Simulation summary

Crystal; Space group; System; Functional; Remark; Calculated smallest direct gap [eV]; experimental value
CdHg3Br8; P-42m; -2% biaxial strain in the (001) plane; PBE+D3(BJ); -; 1.521; -
monoclinic Pb8S3Se5; C2/m; -; HSE06 hybrid DFT; -; 0.862; -
beta-NaS; -; -0.5% uniaxial strain along [0001]; GW (G0W0@PBE); -; 2.894; -
trigonal Na3TaNb2O9; P-3m1; +3% biaxial strain in the (0001) plane, other dimensions held; vdW-DF-C09; -; 1.704; -
rhombohedral CdZnS2; R3m; -; DFT (PBEsol); -; 1.115; -
rhombohedral MgGeN2; R3m; -; HSE06 hybrid DFT; -; 1.361; MgGeN2 (Pna21): band gap 4.28 eV (film, optical transmittance)
monoclinic Li2LuBiS4; C2/m; -; HSE06@PBE; -; 3.123; -
tetragonal BaSnHf2O6; P4/mmm; -; GW (G0W0@PBE); -; 4.122; -
layered hexagonal AlN; P63/mmc; -; GW (G0W0@PBE); -; 4.768; AlN (F-43m): smallest direct gap 5.93 eV (film, spectroscopic ellipsometry)
cubic SrTiO3; Pm-3m; +2% uniaxial strain along [110]; PW91; -; 2.010; unstrained SrTiO3 (cubic perovskite, Pm-3m): smallest direct gap 3.77 eV (single crystal, 300 K, spectroscopic ellipsometry)
orthorhombic K2PtSeS; Pmmm; -2.4% biaxial strain in the (001) plane, other dimensions held; PBE0@PBE; -; 3.392; -
rhombohedral Cd6S4TeSe; R3; -; GLLB-SC; -; 1.798; -
Sr2InVS6; Pmm2; at 2 GPa; PBEsol0; -; 1.852; -
monoclinic MgCd3Zn3O7; Cm; +1.6% uniaxial strain along [001]; PBE0@PBE; -; 2.406; -
tetragonal TiSnS4; I-4; +1.5% uniaxial strain along [001]; HSE03; -; 1.942; -
monoclinic Ge3Si3N8; Pm; -; r2SCAN meta-GGA; -; 3.922; -
NaGaTe2; I4/mcm; -; DFT (PBEsol); doubtful: the gap is so narrow that the bands may be crossed or inverted; 0.212; -
cubic Ba2AlTaO6; Fm-3m; -; DFT (PBE); -; 3.532; -
W2S3Se; -; ultrathin sheet, +3% uniaxial strain along a shortest lattice vector, other dimensions held; r2SCAN meta-GGA; -; 1.856; -
cubic K2Se; Fm-3m; on the lattice of K2Te; GW (G0W0@PBEsol); -; 3.106; -
orthorhombic ZrGeO4; Pmn2_1; -; DFT (PBE); -; 1.827; -
scheelite-type NaO4I; I4_1/a; -; HSE06@PBE; -; 3.956; -
LiBiTi2O6; R3; +2% biaxial strain in the (0001) plane; HSE06 hybrid DFT; -; 4.150; -
tetragonal Sc3In2N5; I4/mmm; -3% biaxial strain in the (001) plane; DFT (PBE); -; 0.332; -